First-principles data

LDA predicts that CuCr2O3 (copper chromium oxide) (space group No. 12) has a largest spin moment on one atom of 2.857 μB.
LAK predicts that L12 AuAg3 (space group Pm-3m) has a density of states within about 0.2 eV of the Fermi level of 0.276 states/eV per atom.
PBEsol predicts that Cd6S3SeTe2 (space group No. 156) has a lattice constant a of 4.308 Å, a lattice constant c of 21.14 Å, a density of 5.399 g/cm³, a mean distance to the nearest neighbour of 2.608 Å, a shortest distance from Se to its first shell of neighbours of 2.621 Å and a longest distance from Se to its first shell of neighbours of 2.639 Å.
PET-OMat-S+D3(BJ) (machine-learned potential) gives In3GaSe3S (space group No. 156) (ε_biax = +2.4% in the (0001) plane, all other strains zero) (remark: without LO-TO splitting) a highest zone-center phonon frequency of 260 cm⁻¹.
PET-OMat-S (machine-learned potential) predicts that Mg3ZnO4 (magnesium zinc oxide) (space group No. 221) (uniaxially strained by -3% along [111]) has a volume of 10 Å³ per atom.
EAM (force field) gives WMo2 intermetallic (space group No. 69) (+1% biaxial strain parallel to (100)) a volume of 16 Å³ per atom.
HSE06 predicts that TiGeSi2O8 (space group No. 71) (+2% biaxial strain parallel to (100)) has a calculated smallest direct gap of 3.482 eV.
Stillinger-Weber (force field) predicts that CdHgTe2 (space group P-4m2) (+2% biaxial strain in the (100) plane, other dimensions held) (remark: without LO-TO splitting) has a highest zone-center phonon frequency of 187 cm⁻¹.
PET-MAD-S 1.6 (machine-learned potential) gives SnC (tin carbide) (space group No. 160) a formation energy of 0.7 eV per atom.
PBE gives Nb3VN4 (niobium vanadium nitride) (space group No. 187) a volume of 10 Å³ per atom.
r²SCAN+D3(BJ) predicts that SiC (space group No. 187) has a density of states within about 0.2 eV of the Fermi level of 0.257 states/eV per atom, a mean Fermi velocity of 11.44 10⁵ m/s and an energy relative to the R3m structure of 1456 meV/atom.
PET-OMat-S (machine-learned potential) gives PtNi3SiGe3 (space group Pm) a formation energy of -0.4 eV per atom.
MACE-MPA-0+D3(BJ) (machine-learned potential) predicts that InGaSeTe (space group No. 164) has an elastic constant C44 of 8.08 GPa and a Poisson's ratio (Hill average) of 0.270.
PBEsol gives Zr4Cr3N7 (zirconium chromium nitride) (space group No. 12) (uniaxially strained by -2% along [100]) a net magnetic moment of 0.5 μB per atom.
r²SCAN+rVV10 predicts that WPtS4 (tungsten platinum sulfide) (space group No. 10) has a volume of 19 Å³ per atom.
LDA+SOC gives RbAu3Se2 (space group P-3m1) (+3.6% biaxial strain in the (0001) plane, other dimensions held) a calculated smallest direct gap of 1.634 eV.
PBEsol predicts that GeMoO5 (space group No. 31) (uniaxial ε_[010] = +3%, ε⊥ = 0) has a density of states within about 0.4 eV of the Fermi level of 0.177 states/eV per atom and a uniaxial stress, positive in tension of 10.86 GPa.
PBEsol predicts that Ge3Si3N8 (space group No. 143) has a calculated smallest direct gap of 3.278 eV.
PBEsol gives Ru2Co2NiSi10 (ruthenium cobalt nickel silicide) (space group No. 160) a volume of 13 Å³ per atom.
MACE-MPA-0 (machine-learned potential) predicts that Cd3Hg2Te5 (cadmium mercury telluride) (space group No. 160) (+1% biaxial strain parallel to (100)) has an energy relative to the unstrained cell of 1.416 meV/atom and a mean in-plane stress, positive in tension of 0.612 GPa.
HSEsol gives Ba3HfTi2O9 (barium hafnium titanium oxide) (space group No. 99) (-3.6% biaxial strain parallel to (001)) a calculated smallest direct gap of 3.829 eV.
r²SCAN+D4 gives CuGaSiO4 (space group No. 9) (remark: doubtful) a hole mass (harmonic mean over directions) of 6.385 m_e.
PBEsol predicts that GaScN2 (gallium scandium nitride) (space group No. 187) has a formation energy of -1.1 eV per atom.
Measurements on NaInO2 (R-3m) find a band gap of 3.9 eV (rhombohedral delafossite, powder, diffuse reflectance spectroscopy). PBE predicts that NaInO2 (sodium indium oxide) (space group No. 166) has a calculated smallest direct gap of 1.998 eV.
revPBE predicts that a 2D form of Hf2Ti2S4TeSe3 (remark: doubtful) has an electron affinity of 5.3 eV.
PBE predicts that a 2D form of CoCl2 (cobalt chloride) (uniaxial strain of +2% in the sheet plane, transverse to the shortest primitive vector) has a net magnetic moment of 1.0 μB per atom.
PBEsol predicts that HfSi3C2Ge2 (space group No. 156) (pressurized to 15 GPa) has a calculated band gap of 0.0 eV.
PBE gives Hf2Rh3Zn3 intermetallic (space group No. 99) (+1.5% biaxial strain parallel to (001)) a volume of 16 Å³ per atom.
When unstrained HgS (α (cinnabar, hexagonal), P3121) is measured, the band gap is 2.0 eV. PBE predicts that HgS (mercury sulfide) (space group No. 154) (using the HgSe cell parameters) has a calculated smallest direct gap of 2.001 eV.
MACE-MPA-0 (machine-learned potential) gives CoPtCu6 intermetallic (space group No. 187) a volume of 12 Å³ per atom.
PET-OMAD-S (machine-learned potential) predicts that 312 MAX phase Ti3C2Ge (+1.6% biaxial strain parallel to (0001)) has an energy relative to the unstrained cell of 6.853 meV/atom and a mean in-plane stress, positive in tension of 5.598 GPa.
PBE gives cubic SrVO3 (space group Pm-3m) (-1.5% biaxial strain in the (110) plane, other dimensions held) a mean distance to the nearest neighbour of 2.071 Å, a shortest distance from O to its first shell of neighbours of 1.907 Å and a longest distance from O to its first shell of neighbours of 1.922 Å.